When CoScSi3 [Cmmm] is calculated with r2SCAN meta-GGA, the mean atomic volume is 15.1 Å³ per atom.
We ran G0W0@r²SCAN, with spin-orbit coupling where it matters, at 300 K on MgS8SbSc3Zn [Pmm2] and found that its DOS mass of holes m_dh from G0W0 quasiparticle bands is 2.49 mₑ.
When Ag2MgS4Sn [I-4] is calculated with r²SCAN+rVV10, the mean atomic volume is 23.6 Å³ per atom.
We ran HSE06 hybrid DFT on NH4K3Na3Tl3Be4InAlF22 [P1] and found that its calculated band-gap energy is 5.53 eV.
We ran r2SCAN meta-GGA on AlGaGeN4Zn [I-4] and found that its ρ_calc is 5.44 g/cm³, its ΔE vs. competing phases is 7 meV atom⁻¹ and its crystal binding energy relative to isolated atoms is 4.60 eV per atom.
We ran r2SCAN meta-GGA on the (120) surface of As2Ge4Ni [Pnma] (without spin polarization) and found that its work function φ is 4.70 eV.
We ran a Pourbaix diagram (r²SCAN, with tabulated energies of ions and oxides) on AlAs4CuGeSi [I-4] (pH: 7) and found that its Pourbaix decomposition energy at pH 7 and 1.23 V is 5.36 eV per atom, its dissolved plus gaseous atom fraction on an O- and H-free basis (pH = 7, E = 1.23 V) is 62 % and its volume ratio of oxygen-containing solid products to the parent phase at pH 7 and 1.23 V is 0.8.
When the (111) surface of Cs2ErF6Na double perovskite is calculated with r2SCAN meta-GGA, the E_surf is 0.41 J/m2.
When ordered SnTe0.75Se0.25 [Pm] is calculated with r²SCAN+rVV10, the E_f is -0.31 eV per atom.
When the (001) surface of MnGaSi [I4/mmm] (no spin) is calculated with r2SCAN meta-GGA, the E_surf is 1.04 J/m2.
We ran r2SCAN meta-GGA on BPd5 [P21/c] and found that its E_f is -0.23 eV per atom.
We ran Boltzmann equation in PET-MAD, on a structure that the potential relaxed and DFT didn't on Cu2ZnTiTe4 [P-42m] (temperature: 300) and found that its coherence (tunnelling) conductivity normalised to total κ_L at 300 K (BTE, MLIP force constants) is 2.00 %, its fractional four-phonon scattering rate Γ_4/Γ_tot of heat-carrying phonons at 300 K from the Boltzmann transport equation (BTE) using an ML interatomic potential is 23.7 %, its MLIP-BTE mean free path Λ_50 at 50% thermal conductivity accumulation at 300 K is 70.2 nm, its phonon thermal conductivity along a at 300 K from the BTE with MLIP force constants is 3.79 W m⁻¹ K⁻¹, its lattice thermal conductivity along the b axis at 300 K from the Boltzmann transport equation with a machine-learning potential is 3.79 W m⁻¹ K⁻¹ and its κ_ph ∥ c (300 K, BTE, ML potential) is 0.81 W m⁻¹ K⁻¹.
When BiSb3Zn2 [P41] is calculated with r²SCAN+rVV10, the bulk modulus B_0 is 44 GPa.
When HfAs2S2 [P-3m1] is calculated with Boltzmann equation in r²SCAN+rVV10, the coherence fraction κ_C/(κ_P + κ_C) at 300 K from r2SCAN BTE calculations is 0.00 % and the mean phonon Γ/ω (r2SCAN+vdW, 300 K) is 1.5 %.
When Ba9Cd4Sb8Te [Pbam] (temperature: 300) is calculated with Boltzmann equation in PET-MAD, on a structure that the potential relaxed and DFT didn't, the coherence (tunnelling) conductivity normalised to total κ_L at 300 K (BTE, MLIP force constants) is 50.23 %, the fractional four-phonon scattering rate Γ_4/Γ_tot of heat-carrying phonons at 300 K from the Boltzmann transport equation (BTE) using an ML interatomic potential is 17.9 %, the MLIP-BTE mean free path Λ_50 at 50% thermal conductivity accumulation at 300 K is 3.0 nm, the phonon thermal conductivity along a at 300 K from the BTE with MLIP force constants is 0.30 W m⁻¹ K⁻¹, the lattice thermal conductivity along the b axis at 300 K from the Boltzmann transport equation with a machine-learning potential is 0.27 W m⁻¹ K⁻¹ and the κ_ph ∥ c (300 K, BTE, ML potential) is 0.48 W m⁻¹ K⁻¹.
When B3FeMn [Cmcm] is calculated with r2SCAN meta-GGA, the shear modulus of elasticity is 170 GPa and the Young modulus is 408 GPa.
We ran rev-vdW-DF2 on F4SrTl2 [I4/mmm] and found that its ρ_calc is 6.66 g/cm³ and its ΔE vs. competing phases is 11 meV atom⁻¹.
When LiLuO6Ti2 [R3] is calculated with r2SCAN meta-GGA, the shear modulus of elasticity is 69 GPa and the Young modulus is 172 GPa.
We ran DFT (PBEsol) on the (10-1) surface of CaHf3S6 [C2/m] and found that its E_surf is 0.53 J/m2.
When MAB phase AlB2Mo2 [Cmmm] is calculated with r²SCAN+rVV10, the ρ_calc is 7.26 g/cm³, the ΔE vs. competing phases is 24 meV atom⁻¹, the crystal binding energy relative to isolated atoms is 6.15 eV per atom and the electronic DOS g(E_F) is 0.37 per eV per atom.
We ran HSE06 with spin-orbit coupling where it matters, over all directions on Sb3ScTe6 [R-3m] and found that its electron effective mass is 0.41 mₑ.
We ran r²SCAN+U on LiNbO3-type FeScO3 [R3c] and found that its mean atomic volume is 10.9 Å³ per atom.
When AuRa [Pm-3m] is calculated with r2SCAN meta-GGA, the ρ_calc is 10.18 g/cm³, the crystal binding energy relative to isolated atoms is 3.10 eV per atom and the electronic DOS g(E_F) is 0.88 per eV per atom.
We ran r²SCAN, with HSE06's ε∞ on gadolinium metaborate (GdB3O6) [Cc] and found that its maximum phonon frequency ω_max at Γ (with NAC) is 1527 cm-1.